Computed values

In5P2As3 in Cm | r2SCAN+D3(BJ)-ATM | calculated min. direct gap: 0.487 eV [experimental value: In5P2As3 (alloy, F-43m): band gap = 0.79 eV (film, 77 K, photoluminescence)]
Ge1 Pd2 Si1 Ti2 in R3m | LDA | cell volume per atom: 16.3 Å^3/atom